Computed values

TaCrO4 (Pmn21, No. 31) by PET-OMat-S (machine-learned potential) -> isotropic shear modulus μ (Hill approximation) 62.25 GPa, aggregate Young's modulus Y (VRH) 152.7 GPa; vs measured: TaCrO4 (alloy, P42/mnm): shear modulus 107 GPa, Young's modulus 268 GPa